Calculated properties

When ZnCd₂F₂Br₄ (No. 123) is calculated with r²SCAN, the electron effective mass m* is 0.29 m_e. When PbSiAs2 (R3m) (-1.5% biaxial strain in the (0001) plane) is calculated with MACE-MPA-0+D3(BJ) (machine-learned potential), the average volume per atom is 26.6 Å^3/atom. When Al₄P₃As (No. 38) is calculated with GFN1-xTB (tight binding), the average volume per atom is 21.4 Å^3/atom. When Pd₂NiCd (No. 25) (spins ferromagnetic) is calculated with LDA, the average volume per atom is 14.1 Å^3/atom. When CoNi₃Si₂ (No. 11) (+3.6% biaxial strain in the (001) plane, other dimensions held) is calculated with PBEsol, the average DOS within approximately ±0.4 eV of the Fermi level is 0.566 states/eV per atom and the mean in-plane stress (negative in compression) is 14.58 GPa. We ran PBE on wurtzite gallium phosphide (-0.5% biaxial strain in the (0001) plane) and found that its electron effective mass m* is 0.18 m_e. Experiment gives unstrained GaP (zincblende, F-43m) an electron mass of 0.35 m_e. When a 2D slab of RuNiCl₆ (-1% biaxial strain in its plane) is calculated with MACE-MPA-0 (machine-learned potential) (remark: without LO-TO splitting), the highest Γ-point phonon frequency is 308 cm-1. We ran PBE on LaFe₂P₂ (No. 139) (+1.6% biaxial strain in the (001) plane) and found that its strain component in the direction normal to (001) is -2.260 %. When Ba₃Pb₂ (No. 96) (on the lattice of Ba3Sn2) is calculated with LDA, the mean nearest-neighbour (NN) spacing is 3.289 Å and the first-shell ⟨d⟩ at the Pb site is 3.035 Å. When Pb₂SnNb₃O₉ (No. 164) (-1% uniaxial strain along [11-20]) is calculated with PET-OMAD-S (machine-learned potential), the E(ε) − E(0) is 0.406 meV atom⁻¹ and the applied uniaxial stress (σ > 0 for tension) is -0.993 GPa. When Ag2GaInTe4 (I-4) is calculated with BLYP, the theoretical band gap is 0.38 eV. In experiments on AgGa0.5In0.5Te2 (alloy, I-42d), the band gap is 1.12 eV (film, 295 K, optical absorption edge). We ran PBEsol on MoCSi (No. 107) (-0.8% biaxial strain in the (001) plane) and found that its strain component in the direction normal to (001) is 0.482 %. When Y₂ScInN₄ (No. 47) is calculated with r2SCANh, the theoretical band gap is 1.70 eV. When Pb₃ZrTi₂O₉ (No. 6) is calculated with PBEsol, the formation energy is -2.42 eV per atom. When YPdScO₄ (No. 107) is calculated with PBE, the crystal density is 5.834 g cm⁻³, the mean nearest-neighbour (NN) spacing is 2.094 Å, the a-axis lattice constant is 3.882 Å, the c is 11.49 Å and the average of the 4 shortest interatomic distances from the Sc site is 2.160 Å. We ran PBE on TaNiAs (No. 62) and found that its formation energy is -0.40 eV per atom. When MgZn₂O₃ (No. 156) is calculated with PET-OMat-S (machine-learned potential), the average volume per atom is 12.3 Å^3/atom. When Ba₂VSbO₆ (No. 123) is calculated with MACE-MPA-0 (machine-learned potential), the modulus of rigidity (Hill average) is 72.50 GPa, the aggregate Young's modulus Y (VRH) is 183.2 GPa, the c11 is 226.4 GPa, the c12 is 90.95 GPa, the c13 is 88.93 GPa and the c33 is 178.9 GPa. We ran HSE06 on TiO₂ (titanium dioxide) (No. 227) (-0.8% uniaxial strain along [001]) and found that its theoretical band gap is 4.75 eV. In experiments on unstrained TiO2 (anatase, I41/amd), the band gap is 3.14 eV (powder, single-beam photoacoustic spectroscopy). When ζ-niobium pentoxide is calculated with LDA, the theoretical lowest direct bandgap is 2.701 eV. When Nb2O5 (orthorhombic, Pbam) is measured, the band gap is 3.5 eV. When KZn₂Ga (No. 216) is calculated with PBEsol (remark: doubtful: the cell is unstable against strain in DFT), the compression modulus is 30 GPa. When a 2D slab of Sc₂As₂SeS₃Te₂ is calculated with HSE06, the theoretical lowest direct bandgap is 1.772 eV. When Ta₄C₃Si (No. 194) is calculated with r2SCAN+SOC, the average DOS within approximately ±0.4 eV of the Fermi level is 0.344 states/eV per atom. We ran PBEsol on NiPtSi₂ (No. 4) (at 12 GPa) and found that its average volume per atom is 12.2 Å^3/atom. When WRe₃Te₈ (No. 44) is calculated with LDA, the average DOS within approximately ±0.4 eV of the Fermi level is 0.544 states/eV per atom. We ran PBE+D3(BJ) on W₄S₅Te₃ (No. 6) (at 1 GPa) (remark: doubtful: the gap is so narrow that the bands may be inverted) and found that its electron effective mass m* is 0.42 m_e. When GaB₅N₆ (No. 189) (-2.4% biaxial strain in the (11-20) plane, other dimensions held) is calculated with SCAN, the electron effective mass m* is 0.69 m_e. When SrPtAs (No. 194) (-3.6% uniaxial strain along [1-100]) is calculated with PBE, the a-axis lattice constant is 4.202 Å, the c is 9.172 Å, the crystal density is 8.247 g cm⁻³, the mean nearest-neighbour (NN) spacing is 2.724 Å, the shortest As nearest-neighbour distance is 2.442 Å and the longest As–X distance (X = first-shell neighbor) is 2.470 Å. In the lab, unstrained SrPtAs (modified Ni2In type, P63/mmc) shows a = 4.246, c = 8.967 Å. When Sr₂ZrRuO₆ (No. 12) is calculated with PBEsol, the magnetic moment per atom is 0.20 μ_B/atom. When CoPt3Cu2 (P3m1) (-1.5% biaxial strain in the (11-20) plane) is calculated with PBEsol, the average volume per atom is 13.1 Å^3/atom. When rock-salt barium oxide (at 4 GPa) is calculated with PET-MAD-S 1.6+D3(BJ) (machine-learned potential) (remark: without LO-TO splitting), the highest Γ-point phonon frequency is 145 cm-1. In the lab, BaO (Fm-3m) at ambient pressure shows a highest zone-centre phonon of 146 cm⁻¹ (infrared TO mode). When a 2D slab of InGaTe₂ is calculated with PBE+D3(BJ) (remark: doubtful), the ionization potential (IP) is 5.35 eV.